compound; symmetry; system; functional; result; measured
La3GaN; Pm-3m; -; DFT (PBEsol); formation energy -0.86 eV/atom; -
K3TlF4; I4/mmm; -; r2SCAN meta-GGA; calculated least direct gap 4.66 eV; -
ZnGeAsP; P2; -; a calculation of effective masses (r²SCAN on HSE06's structure, without spin-orbit coupling); "mean hole mass 0.33 mₑ; density-of-states mass of the electrons 0.25 mₑ; electron mass in the lightest direction 0.13 mₑ; electron mass in the heaviest direction 0.27 mₑ; electrons' distance to the next band at their edge 0.75 eV; density-of-states mass of the holes 0.40 mₑ"; -
TlBa2NbO6; Fm-3m; -; r2SCAN meta-GGA; electronic permittivity by r2SCAN 5.05; -
Ni2SnAs; P-6m2; element: Sn; PBEsol, harmonic; "lowest optical phonon at Γ (negative if imaginary) by PBEsol 148 cm⁻¹; highest phonon at Γ without the LO shift by PBEsol 299 cm⁻¹; lowest phonon among the waves that double the cell (negative if imaginary) by PBEsol 59 cm⁻¹; most imaginary phonon (negative, or 0 if there is none) by PBEsol 0 cm⁻¹; top of the phonon spectrum by PBEsol 303 cm⁻¹; mean phonon frequency by PBEsol 164 cm⁻¹"; -
SbCl2F; P-1; -; r²SCAN+rVV10; "density 3.63 g/cm³; energy above competing phases 16 meV/atom; cohesive energy 3.13 eV/atom"; -
SbBr3; P6_3; -; r²SCAN+D3; volume 35.9 Å³/atom; SbBr3 (P212121): volume 34.39 Å³/atom (diffraction)
LaBiSe3; Pnma; -; r2SCAN meta-GGA; volume 28.7 Å³/atom; -
Li6Co7Al16; Fm-3m; -; r2SCAN meta-GGA; redness a* less yellowness b* 13; -
NbOCl3; Pna2_1; -; HSE06 hybrid DFT; calculated band gap 3.69 eV; -
antiperovskite La3InC; -; -; r²SCAN, harmonic; "lowest optical phonon at Γ (negative if imaginary) by r2SCAN -242 cm⁻¹; highest phonon at Γ without the LO shift by r2SCAN 133 cm⁻¹; lowest phonon among the waves that double the cell (negative if imaginary) by r2SCAN -112 cm⁻¹; most imaginary phonon (negative, or 0 if there is none) by r2SCAN -242 cm⁻¹; top of the phonon spectrum by r2SCAN 386 cm⁻¹"; -
GaAs; P6_222; -; r²SCAN+D4; formation energy -0.24 eV/atom; GaAs (F-43m): formation enthalpy -71 kJ/mol (298 K)
Heusler Pd2TiIn; -; -; r2SCAN meta-GGA; net magnetic moment 0.00 μB/atom; -
LiCu2As2; I4/mmm; -; r2SCAN meta-GGA; volume 16.5 Å³/atom; -
HfB12; Fm-3m; -; DFT (PBEsol); net magnetic moment 0.00 μB/atom; -
TlInBi; Imm2; -; r2SCAN meta-GGA; net magnetic moment 0.00 μB/atom; -